Compound; Space group; Case; Theory; Atomic volume [Å^3/atom]; observed
tin ditelluride (SnTe2); Fd-3m; -; MACE-MPA-0 (machine-learned potential); 34; -
HfTiV2O8; P2; at 1.5 GPa; PBEsol; 11; -
YFe5; P6/mmm; under biaxial strain of -3% in the (0001) plane; PBEsol; 13; unstrained YFe5 (P6/mmm): volume 13.90 Å³/atom (diffraction)
GeSi11; Pmm2; -; PET-OMAD-S (machine-learned potential); 20; -
MgZn4O5; R3m; -; PBE; 12; -
GaNbC2; P63mc; -; PBE; 14; -
rutile titania; P42/mnm; -; PBE; 11; volume 10.39 Å³/atom (300 K, diffraction)
Cd2SeTe; P4/nmm; initial structure: P4/nmm; rev-vdW-DF2; 26; -